Q: What does revPBE give for the (11-20) face of ordered PbS0.5Se0.5 in R-3m (film thickness 4.3 Å)?
A: The calculated band gap is 1.75 eV.
When bulk PbS0.5Se0.5 (alloy, Fm-3m) is measured, the band gap is 0.33 eV (300 K).

Task: estimate the DFT-r2SCAN result for the (100) surface of SrCu2Sb2 in P4/nmm (4.5 Å film).
Answer: calculated band gap 0.00 eV
When bulk SrCu2Sb2 (P4/nmm) is measured, the band gap is 0 eV (a metal, no gap).

Task: estimate the HSEsol result for a 2D form of kawazulite (Bi2Te2Se) (number of layers: 1).
Answer: calculated band gap 1.31 eV
As measured, bulk Bi2Te2Se (kawazulite, rhombohedral tetradymite-type, R-3m) has a band gap of 0.3 eV (single crystal, 295 K, infrared reflectance with Kramers-Kronig analysis).

Task: estimate the DFT-r2SCAN result for LaY5Al2O12 in Cm.
Answer: calculated band gap 5.00 eV

Task: estimate the GLLB-SC result for a sheet of Sn2S3Se in C2/m (1 layer).
Answer: calculated band gap 1.83 eV

Task: estimate the DFT (LDA) result for a sheet of WS3 in P4/ncc (2 layers).
Answer: calculated band gap 1.14 eV

Task: estimate the DFT-PBEsol result for Ti2TaMo3 in Cmmm.
Answer: calculated band gap 0.00 eV

Q: What does PBE+D3 give for the (010) surface of InGaAl2Sb4 in Cm (11.0 Å film)?
A: The calculated band gap is 0.58 eV.

Q: What does HSE03 give for the (111) face of cesium tin(IV) iodide double perovskite (film thickness 20.0 Å)?
A: The calculated band gap is 0.77 eV.

Q: What does LDA (VWN) give for Ta2TeSe2S in P3m1?
A: The calculated band gap is 0.00 eV.

Q: What does HSE06@PBE give for the (11-20) face of Li2NbBiO6 in R-3 (film thickness 5.2 Å)?
A: The calculated band gap is 2.66 eV.

Task: estimate the LDA (VWN) result for galena (lead sulfide) in Fm-3m.
Answer: calculated band gap 0.19 eV
When it is measured, the band gap is 0.41 eV (powder, diffuse reflectance).

Task: estimate the r²SCAN+D3(BJ) result for a 2D form of indium monotelluride (InTe) in R3m (2L).
Answer: calculated band gap 1.30 eV
Measurements on InTe (P63/mmc) find a band gap of 2.1 eV (film, 1 layer, scanning tunnelling spectroscopy).

Q: What does PBE0@PBE give for a sheet of Sb2Se3 in Pnma (1 layer)?
A: The calculated band gap is 1.98 eV.
When bulk Sb2Se3 (orthorhombic, Pnma) is measured, the band gap is 1.2 eV (0 K, approximate).

Task: estimate the HSE06@PBE result for InGa3Te2SeS in Cm.
Answer: calculated band gap 0.78 eV

Task: estimate the DFT-HSE06 result for In3P2Sb in Imm2.
Answer: calculated band gap 0.76 eV